DFT results

Q: What does r2SCAN meta-GGA give for Cd1 Mg2 S2 Se2 Zn1 [Cm] (superlattice period 4 + 4)?
A: The mean distance from S to its 6 nearest neighbours is 2.648 Å and the mean distance from Se to its 6 nearest neighbours is 2.728 Å.

Task: estimate the MS2 result for Ti4CoNiCu2 [P4mm] (1 + 1 superlattice).
Answer: density of states within about 0.4 eV of the Fermi level 0.794 states/eV per atom, spin polarisation near the Fermi level -12.16 % and largest spin moment on one atom 1.384 μB

Q: What does DFT-LDA give for an isolated sheet of Hf1 Te2?
A: The theoretical band gap is 0.00 eV.

Q: What does PBE+D3(BJ) give for Br1 Cu1 O2 Sr2 [R3̄m] (remark: doubtful)?
A: The hole mass (harmonic mean over directions) is 7.468 m_e.

Task: estimate the DFT (PBEsol) result for Bi1 Pd2 Sn1 [P6̄m2].
Answer: theoretical band gap 0.00 eV

Q: What does PBE+D3(BJ) give for a sheet of PtSSe (two layers, turned 180°, Se over Se) (remark: doubtful)?
A: The ionization energy is 5.85 eV.

Q: What does DFT (PBE) give for NiAs-type MoN [P63/mmc]?
A: The volume is 10.1 Å³ per atom.
Experimentally, MoN (P63mc) has a volume of 10.01 Å³/atom (diffraction).

Task: estimate the DFT (PBEsol) result for In3Ga3P2As2Sb2 [Pmm2] (1 + 1 superlattice).
Answer: volume 26.3 Å³ per atom

Task: estimate the PBEsol+D3(BJ) result for As1 Ga3 P2 [Cm] (remark: doubtful: it includes the strain energy of another functional's geometry).
Answer: formation energy -0.32 eV per atom

Task: estimate the PBE+D3 result for an isolated sheet of Ga1 In1 Se2 (180°-twisted bilayer, Se-on-Se stacking) (remark: doubtful).
Answer: electron affinity 4.30 eV

Task: estimate the HSE06 hybrid DFT result for an isolated sheet of Se1 Te1 W1.
Answer: theoretical smallest direct gap 2.038 eV

Task: estimate the DFT-LDA result for C2 Mo1 Ti2 W1 [P3m1] (superlattice period 1 + 1).
Answer: volume 12.1 Å³ per atom

Task: estimate the LAK result for Ba1 O6 Sr1 Zr2 [Pmma] (superlattice period 2 + 2).
Answer: electron effective mass 0.54 electron masses

Q: What does DFT (PBEsol) give for Rb1 S2 Se2 Tl1 Yb2 [R3m] (superlattice period 2 + 2) (remark: doubtful)?
A: The formation energy is -1.38 eV per atom.

Task: estimate the DFT (PBEsol) result for Co2 Cr1 Sb2 Ti1 [R3m].
Answer: formation energy -0.32 eV per atom

Task: estimate the r²SCAN+rVV10 result for an isolated sheet of S2 Ta1 (two stacked monolayers, same orientation, sulfur above deeper-lying sulfur).
Answer: work function 5.15 eV

Q: What does DFT (PBEsol) give for HfZrTi2N2 [P21] (2 + 2 superlattice) (remark: doubtful: it includes the strain energy of another functional's geometry)?
A: The formation energy is -1.39 eV per atom.

Q: What does DFT (PBEsol) give for Ga2Al2SiCO2 [P3m1] (2 + 2 superlattice)?
A: The density of states within about 0.4 eV of the Fermi level is 0.243 states/eV per atom.

Q: What does BLYP+D3 give for an isolated sheet of Ga1 In1 S2 (bilayer, 180° twist, S on top of In)?
A: The theoretical band gap is 1.54 eV.

Q: What does r2SCAN meta-GGA give for Ag1 Co1 Fe2 [Pmmm] (remark: doubtful: it includes the strain energy of another functional's geometry)?
A: The formation energy is 0.19 eV per atom.

Task: estimate the rev-vdW-DF2 result for a sheet of NiSO (two layers, turned 180°, O over S).
Answer: lattice constant a 3.114 Å, mean distance to the nearest neighbour 1.891 Å, height between the outermost atoms 6.445 Å and spacing of the two layers' centres 4.280 Å

Task: estimate the DFT (PBEsol) result for PdPtGeSi [Pm] (1 + 1 superlattice).
Answer: mean distance from Pt to its 10 nearest neighbours 2.695 Å and mean distance from Pd to its 10 nearest neighbours 2.693 Å

Q: What does optB88-vdW give for an isolated sheet of Ca1 Cl2 (180°-twisted bilayer, Cl-on-Cl stacking)?
A: The ionization energy is 8.17 eV.

Task: estimate the PBE+D3 result for Li2 Na1 Si1 [I4/mmm].
Answer: density of states within about 0.4 eV of the Fermi level 0.453 states/eV per atom